When La3CuO5 (Pnma) is calculated with r2SCAN, the calculated electronic band gap is 3.0 eV.
We ran r2SCAN+rVV10 on MgAgIn3Bi4 (P-43m) and found that its calculated electronic band gap is 0.0 eV.
When RhVOF4 (P1) is calculated with r2SCAN+U, the calculated electronic band gap is 0.2 eV.
When Rb2CuS2 (Immm) is calculated with r2SCANh, the calculated electronic band gap is 1.2 eV.
When Ta3Fe2Si (Fd-3m) is calculated with r2SCAN, the calculated electronic band gap is 0.0 eV.
We ran r2SCAN on tetrairon nitride (Cmce) and found that its calculated electronic band gap is 0.0 eV.
We ran r2SCAN+rVV10 on HfZrSnO6 (P-1) and found that its calculated electronic band gap is 3.0 eV.
When Li8O(SO4)3 (Fm-3c) is calculated with HSE06, the calculated electronic band gap is 6.2 eV.
When Al4GeO8 (P-4m2) is calculated with HSE06, the calculated electronic band gap is 5.8 eV.
When RuO(NO3)2 (P2_1/c) is calculated with r2SCAN+rVV10, the calculated electronic band gap is 0.7 eV.
We ran HSE06 on cubic distrontium silicide and found that its calculated electronic band gap is 0.8 eV.
We ran HSE06 on Zn3CrN4 (I-42m) and found that its calculated electronic band gap is 1.7 eV.
We ran r2SCAN on NiAl3SiN5 (P2_1) and found that its calculated electronic band gap is 0.9 eV.
When TaCo2As3 (P6_3/mmc) is calculated with r2SCAN+rVV10, the calculated electronic band gap is 0.0 eV.
When Cs3Sb3O8 (C2) (no spin) is calculated with r2SCAN, the calculated electronic band gap is 2.4 eV.
We ran HSE06 on zircon-type scandium vanadate (I4_1/amd) and found that its calculated electronic band gap is 4.2 eV. When it is measured, the optical gap is 3.49 eV (77 K, lowest band of the luminescence excitation spectrum).